Computed values

| crystal | symmetry | experimental value | method | remark | result |
|---|---|---|---|---|---|
| LiCrF6 | P-1, no. 2 | - | r²SCAN+U+rVV10 | the magnetic order is undecided | site magnetic moment (max.) 0.88 Bohr magnetons; saturation magnetization 0.11 T; energy of the lowest non-ferromagnetic order relative to the ferromagnetic state 1 meV per magnetic atom |
| Ni9CuZn8TlTe2 | I-4m2 | - | r2SCAN meta-GGA | the magnetic order is undecided | site magnetic moment (max.) 0.19 Bohr magnetons; saturation magnetization 0.03 T; abs(P(E_F)) 11 %; energy of the lowest non-ferromagnetic order relative to the ferromagnetic state -1.1 meV per magnetic atom |
| Nb15CrC16 | Im-3m, no. 229 | - | r2SCAN meta-GGA | - | site magnetic moment (max.) 2.24 Bohr magnetons; saturation magnetization 0.00 T; abs(P(E_F)) 0.00 %; energy of the lowest non-ferromagnetic order relative to the ferromagnetic state -17 meV per magnetic atom |
| La8Mo7O24 | P-1 | - | r²SCAN+U | - | site magnetic moment (max.) 1.69 Bohr magnetons; saturation magnetization 0.00 T; energy of the lowest non-ferromagnetic order relative to the ferromagnetic state -66 meV per magnetic atom |
| Cs2Ir5O10 | Amm2, no. 38 | - | r2SCAN meta-GGA | the magnetic order is undecided | site magnetic moment (max.) 0.29 Bohr magnetons; saturation magnetization 0.12 T; abs(P(E_F)) 65 %; energy of the lowest non-ferromagnetic order relative to the ferromagnetic state 0.0 meV per magnetic atom |
| EuCu11SiO4(PO4)3 | Cm, no. 8 | - | r2SCAN meta-GGA | the magnetic order is undecided | site magnetic moment (max.) 6.59 Bohr magnetons; saturation magnetization 0.20 T; energy of the lowest non-ferromagnetic order relative to the ferromagnetic state -1 meV per magnetic atom |
| TiO | Pmmn | - | r2SCAN meta-GGA | the magnetic order is undecided | site magnetic moment (max.) 0.22 Bohr magnetons; saturation magnetization 0.00 T; abs(P(E_F)) 0.00 %; energy of the lowest non-ferromagnetic order relative to the ferromagnetic state -3.4 meV per magnetic atom |
| ThCr2Si2-type LaCo2P2 | I4/mmm | ordered moment 0.44 μB (tetragonal ThCr2Si2-type, for Co, neutron powder diffraction), saturation moment per atom 0.156 μB (tetragonal, magnetic measurement) | r2SCAN meta-GGA | the magnetic order is undecided | site magnetic moment (max.) 0.70 Bohr magnetons; saturation magnetization 0.00 T; abs(P(E_F)) 0.00 %; energy of the lowest non-ferromagnetic order relative to the ferromagnetic state -1 meV per magnetic atom |
| Gd8Fe7O24 | P-1, no. 2 | - | r2SCAN meta-GGA | - | site magnetic moment (max.) 6.87 Bohr magnetons; saturation magnetization 0.77 T; energy of the lowest non-ferromagnetic order relative to the ferromagnetic state -89 meV per magnetic atom |
| Fe4B6O13 | I-42m, no. 121 | - | r²SCAN+U | - | site magnetic moment (max.) 3.34 Bohr magnetons; saturation magnetization 0.00 T; energy of the lowest non-ferromagnetic order relative to the ferromagnetic state -30 meV per magnetic atom |
| BaGd4Si3O13 | P63 | - | r2SCAN meta-GGA | the magnetic order is undecided | site magnetic moment (max.) 6.87 Bohr magnetons; saturation magnetization 0.00 T; energy of the lowest non-ferromagnetic order relative to the ferromagnetic state 0.0 meV per magnetic atom |
| GdMnSc22Te12Se24 | Pmm2, no. 25 | - | r²SCAN+rVV10 | the magnetic order is undecided | site magnetic moment (max.) 6.99 Bohr magnetons; saturation magnetization 0.08 T; energy of the lowest non-ferromagnetic order relative to the ferromagnetic state 0.0 meV per magnetic atom |
| La5W2O12 | C2/m, no. 12 | - | r²SCAN+U+rVV10 | the magnetic order is undecided | site magnetic moment (max.) 0.18 Bohr magnetons; saturation magnetization 0.04 T; energy of the lowest non-ferromagnetic order relative to the ferromagnetic state 0.0 meV per magnetic atom |
| ordered Ti3In0.5Ga0.5 | P-6m2, no. 187 | - | r2SCAN meta-GGA | - | site magnetic moment (max.) 0.42 Bohr magnetons; saturation magnetization 0.00 T; abs(P(E_F)) 2 %; energy of the lowest non-ferromagnetic order relative to the ferromagnetic state -7 meV per magnetic atom |
| cupric oxide (CuO) | P-1, no. 2 | CuO (C2/c): ordered moment 0.65 μB (for Cu) | r²SCAN+U+rVV10 | - | site magnetic moment (max.) 0.68 Bohr magnetons; saturation magnetization 0.00 T; energy of the lowest non-ferromagnetic order relative to the ferromagnetic state -63.3 meV per magnetic atom |
| Ba3Ni2O6 | I4/mmm, no. 139 | - | r2SCAN meta-GGA | the magnetic order is undecided | site magnetic moment (max.) 0.92 Bohr magnetons; saturation magnetization 0.00 T; abs(P(E_F)) 0.00 %; energy of the lowest non-ferromagnetic order relative to the ferromagnetic state -3 meV per magnetic atom |